Calculated properties

With GGA-PBEsol, we obtain for Pd3NiZn2 [No. 65] a volume of 13 Å³/atom. With GGA-PBEsol, we obtain for Sc4SiGe3O14 [P1] a volume of 12 Å³/atom. Calculations on Ru4Pd2Ni2Si5Ge3 [Cm] with GGA-PBEsol yield a volume of 14 Å³/atom. Calculations on BaSrIn4P4 [No. 10] with DFT-LDA yield a volume of 26 Å³/atom. Calculations on Ta5TiIn2 [No. 139] with GGA-PBEsol yield a volume of 18 Å³/atom. As measured, BaEu2NiO5 (Immm) has a volume of 14.24 Å³/atom (diffraction). With GGA-PBEsol, we obtain for BaEu2NiO5 [No. 71] a volume of 14 Å³/atom. With r²SCAN, we obtain for Ga2Al3Sb4P [Cm] a volume of 27 Å³/atom. With N12, we obtain for In3Al2Ga2P2As5 [No. 8] a volume of 24 Å³/atom. With r²SCAN, we obtain for Ta8In2SnPbC4 [No. 44] a volume of 16 Å³/atom. With MEAM (force field), we obtain for Zr4Ag [I4/mmm] a volume of 22 Å³/atom. Calculations on YTiCu5Pd [Pmm2] with r²SCAN yield a volume of 15 Å³/atom. With DFT-LDA, we obtain for Cd4Hg2SeSTe4 [No. 21] a volume of 31 Å³/atom. Calculations on Cs5CuBi2 [No. 166] with MACE-MPA-0 (machine-learned potential) yield a volume of 49 Å³/atom. With PET-OMat-S (machine-learned potential), we obtain for K2Sb2SSe3 [No. 1] a volume of 34 Å³/atom. Calculations on SrAg2GeS4 [No. 23] with r²SCAN yield a volume of 23 Å³/atom. With GGA-PBEsol, we obtain for Sr2LaMg3Pd6Hg3 [No. 22] a volume of 21 Å³/atom.